First-principles data

MACE-MPA-0 (machine-learned potential) gives murdochite-type Ni$_6$MnO$_8$ (uniaxial strain ε = -1% along [110]) (remark: not the ground state) a volume per atom of 10.1 Å³ per atom. When unstrained Ni6MnO8 (Fm-3m) is measured, the volume is 9.60 Å³/atom (diffraction).
DFT-r2SCAN predicts that Ag5InSn2 (Pmm2) has a volume per atom of 20.0 Å³ per atom.
MACE-MPA-0 (machine-learned potential) gives ordered Zr$_{0.5}$Ti$_{0.5}$O$_2$ (Cmmm, orthorhombic) a volume per atom of 12.0 Å³ per atom.
DFT-PBEsol gives ordered Cd$_{0.2}$Zn$_{0.8}$S$_{0.8}$Se$_{0.2}$ (R3m, rhombohedral) a volume per atom of 20.9 Å³ per atom.
PBE+U gives Ag6TiCr2F18 (P-3m1) a volume per atom of 15.0 Å³ per atom.
DFT-PBEsol predicts that Hf$_3$Si$_3$N$_8$ (R3, rhombohedral) has a volume per atom of 11.5 Å³ per atom.
rev-vdW-DF2 gives Pb$_2$In$_2$Se$_5$ (P-3m1, trigonal) a volume per atom of 27.2 Å³ per atom.
DFT-r2SCAN predicts that In4Ga3PAs6 (R3m) (-1.5% uniaxial strain along [0001]) has a volume per atom of 25.4 Å³ per atom.